CaH2O2 (space group P-3m1)
functional: SCAN
computed largest gap near EF: 4.735 eV
computed HOMO-LUMO gap: 4.735 eV

Mg2Cd6TeSSe6 (space group P1)
functional: HSE06 hybrid DFT
E_f: -0.88 eV atom⁻¹

In3GaO6 (space group R-3)
functional: DFT (PBEsol)
computed largest gap near EF: 1.369 eV
computed HOMO-LUMO gap: 1.369 eV

Pb4SnS5 (space group C2/m), (100) slab, d_slab = 12.0 Å
functional: HSE06 hybrid DFT
computed bandgap energy: 1.48 eV
experiment: bulk Pb0.8Sn0.2S (alloy, Pnma): band gap 1.22 eV (295 K, diffuse reflectance)

BaSrLa2CoTe2O12 (space group R3)
functional: PBEsol+SOC
remark: doubtful: it includes the strain energy of another functional's geometry
excess enthalpy over a mechanical mixture of R-3 Ba2La2CoTe2O12 and R-3 Sr2La2CoTe2O12: 2.263 meV atom⁻¹

Ti2NiPtGe2 (space group P-4m2)
functional: vdW-DF3-opt2
isotropic shear modulus μ (Hill approximation): 71.03 GPa
E_VRH: 185.0 GPa
isotropic Poisson ratio (VRH): 0.302
longitudinal wave velocity of the polycrystalline aggregate: 5.438 km s⁻¹
transverse acoustic velocity vT in polycrystalline form: 2.895 km s⁻¹
Debye temperature from elastic wave velocities: 380.9 K

V5Ga3 (space group I-4m2)
functional: N12
remark: doubtful: it includes the strain energy of another functional's geometry
E_f: -0.25 eV atom⁻¹

Cu5Ge (space group Cmmm), neutral Ge antisite on the Cu site (Ge_Cu) (site 1 of 3), cell size N_atoms = 36
functional: r2SCAN meta-GGA
near-Fermi-level density of states (DOS, window half-width ≈ 0.4 eV): 0.279 states/eV per atom

Ti4Ru5Sn (space group P4/mmm)
functional: DFT (PBEsol)
volume per atom: 14.5 Å³ per atom

MnCo2Sn (space group Fm-3m)
functional: WC
magnetization M: 1.25 μB per atom
experiment: saturation moment per atom 1.258 μB (5 K, SQUID magnetometry)

CaSb3 (space group C2/m), neutral Ca vacancy (V_Ca), cell size N_atoms = 32
functional: r2SCAN meta-GGA
average displacement of first-nearest-neighbor atoms away from the defect site: -0.034 Å
largest atomic shift in the host crystal: 0.227 Å

NbZrTi2As2 (space group Cmcm)
functional: r2SCAN meta-GGA
Debye temperature from elastic wave velocities: 416.9 K